DFT results

hcp Ru (P63/mmc), at 2 GPa by EAM (force field) -> atomic volume 14 Å^3/atom [experiment: Ru (P63/mmc) at ambient pressure: volume = 13.55 Å³/atom (diffraction)]
Sc<sub>2</sub>In<sub>3</sub>AlN<sub>6</sub> (#69), under +0.75% shear between [010] and [001] by DFT (PBE) -> m<sub>e</sub>* 0.12 m0
ordered Zr<sub>0.25</sub>Ti<sub>0.75</sub>N (#65), (001) biaxial strain, ε = +0.8% by DFT (PBE) -> mean density of states in a window of roughly ±0.2 eV centred on E<sub>F</sub> 0.436 states/eV per atom, E<sub>strain</sub> 2.148 meV/atom, mean biaxial stress (tension positive) 4.215 GPa
AlCu<sub>2</sub>InO<sub>4</sub> (#164), -2.4% (0001) biaxial strain, out-of-plane dimension fixed by DFT (PBEsol) (remark: without LO-TO splitting) -> highest phonon wavenumber at q = 0 (without LO–TO splitting) 786 1/cm
ordered In<sub>0.5</sub>Ga<sub>0.5</sub>Se (#160), at 4 GPa by r²SCAN+D3(BJ) -> atomic volume 24 Å^3/atom
Si2CO6 (C222) by DFT (PBEsol) (remark: doubtful) -> hole effective mass m<sub>h</sub>* harmonically averaged over directions 2.381 m0
GeSi5N8 (I-4), +3% biaxial strain in the (001) plane by PBE+D3 -> calculated smallest direct gap 3.483 eV
Sn₂HfRuO₆ (I4/m) by DFT-LDA -> net magnetic moment μ 0.2 μB/atom
Zn<sub>2</sub>Sn<sub>3</sub>O<sub>8</sub> (#12), at 3 GPa by PBE+D3(BJ) (remark: doubtful) -> hole effective mass m<sub>h</sub>* harmonically averaged over directions 6.144 m0
wurtzite gallium(III) nitride, +2% (0001) biaxial strain, out-of-plane dimension fixed by PET-MAD-S 1.6 (machine-learned potential) (remark: without LO-TO splitting) -> highest phonon wavenumber at q = 0 (without LO–TO splitting) 655 1/cm [experiment: unstrained GaN (P63mc): highest zone-centre phonon = 692 cm⁻¹ (300 K, inelastic x-ray scattering)]
Sc<sub>5</sub>InN<sub>6</sub> (#10), +1% strain applied along the [010] axis by r2SCAN meta-GGA -> hole effective mass m<sub>h</sub>* harmonically averaged over directions 0.495 m0, E<sub>strain</sub> 1.365 meV/atom, uniaxial stress (tension positive) 3.755 GPa
8H-zinc(II) sulfide, (0001) biaxial strain, ε = -1.2% by TPSS -> calculated band gap E<sub>g</sub> 2.4 eV [experiment: unstrained ZnS (8H, P63mc): band gap = 3.83 eV]
MgMnZnN<sub>3</sub> (#9) by PET-OMat-S (machine-learned potential) -> atomic volume 12 Å^3/atom
InNaO (#123) by MACE-MPA-0 (machine-learned potential) -> atomic volume 17 Å^3/atom
goethite (HFeO<sub>2</sub>), nonmagnetic calculation by DFT (PBE) -> lattice parameter along the a axis 9.528 Å, unit-cell edge length b 2.919 Å, lattice parameter c 4.361 Å, theoretical density 4.866 g/cm3, ⟨d<sub>NN</sub>⟩ 1.394 Å [experiment: HFeO2 (Pnma): a = 9.951, b = 3.018, c = 4.598 Å (273 K, diffraction, on the paper's own axes); HFeO2 (goethite, Pnma): density = 4.37 g/cm³ (mineral specific gravity)]
Li<sub>2</sub>CdZnP<sub>2</sub> (#160), -4.5% strain applied along the [1-100] axis by DFT (PBE) -> atomic volume 17 Å^3/atom
V4AlN3 (P63/mmc) by DFT (PBEsol) -> atomic volume 10 Å^3/atom
γ-silicon nitride (#227) by DFT (PBEsol) (remark: doubtful: it includes the strain energy of another functional's geometry) -> total-energy difference E − E_P63/m 78.93 meV/atom
Nb<sub>2</sub>RuAg (#123), keeping the Nb<sub>2</sub>RuCu lattice by rev-vdW-DF2 -> mean density of states in a window of roughly ±0.2 eV centred on E<sub>F</sub> 0.845 states/eV per atom, ⟨v<sub>F</sub>⟩ 3.140 10⁵ m/s
CuGaSe<sub>2</sub> (copper gallium selenide) (#194), (0001) biaxial strain, ε = +3% by DFT (PBEsol) -> atomic volume 24 Å^3/atom [experiment: unstrained CuGaSe2 (I-42d): volume = 21.76 Å³/atom (293 K, diffraction)]
AuSn (#62) by DFT (PBEsol) (remark: doubtful) -> theoretical density 12.28 g/cm3 [experiment: AuSn (δ, NiAs type, P63/mmc): density = 11.74 g/cm³]
Zn<sub>3</sub>SeTe<sub>2</sub> (#20) by MACE-MPA-0 (machine-learned potential) -> heat of formation -0.6 eV per atom
ThCdSe<sub>3</sub> (#63) by DFT (PBEsol) -> heat of formation -1.2 eV per atom
γ′-tetracobalt nitride by PET-OMat-S (machine-learned potential) -> longitudinal sound velocity v<sub>l</sub> (polycrystalline) 6.544 km s⁻¹, aggregate shear-wave velocity V<sub>S</sub> 3.511 km s⁻¹, elastic Debye temperature θ<sub>D</sub> 536.7 K